Calculated properties

DFT (PBEsol) run on KNaFeF4 (Amm2) finished: atomic volume = 14.8 Å^3/atom
DFT (PBEsol) run on ordered Ge0.25Si0.75O2 (No. 5) finished: atomic volume = 14.8 Å^3/atom
PET-OMAD-S (machine-learned potential) run on silicon dioxide (No. 180) finished: atomic volume = 13.9 Å^3/atom; vs measured: volume 13.23 Å³/atom (diffraction)
MACE-MPA-0 (machine-learned potential) run on Al8 Lu1 Mn4 (No. 139) finished: atomic volume = 14.8 Å^3/atom
MACE-MPA-0 (machine-learned potential) run on ordered HgS0.5Se0.5 (No. 115) finished: atomic volume = 29.1 Å^3/atom
PET-OMat-S+D3(BJ) (machine-learned potential) run on normal spinel magnesium orthotitanate finished: atomic volume = 10.6 Å^3/atom
PET-MAD-S 1.6 (machine-learned potential) run on Ge7SeTe6 (R3), -3.6% biaxial strain in the (0001) plane finished: atomic volume = 27.4 Å^3/atom
PET-OMAD-S (machine-learned potential) run on Ga2Al4AsPSb4 (P3m1), -0.8% biaxial strain in the (0001) plane finished: atomic volume = 26.0 Å^3/atom
DFT (r2SCAN) run on Bi1 Cu4 In1 (No. 187), pressurized to 12 GPa finished: atomic volume = 15.0 Å^3/atom
rigid-ion Morse (force field) run on Ba2 O6 Sn1 Ti1 (No. 225), (001) biaxial strain, ε = +2% finished: atomic volume = 13.7 Å^3/atom
DFT (PBEsol) run on copper monoselenide (No. 131) finished: atomic volume = 20.4 Å^3/atom; vs measured: CuSe (P63/mmc): volume 19.31 Å³/atom (diffraction)
optB88-vdW run on In2 Li1 Mg1 (No. 216), pressurized to 3 GPa finished: atomic volume = 21.7 Å^3/atom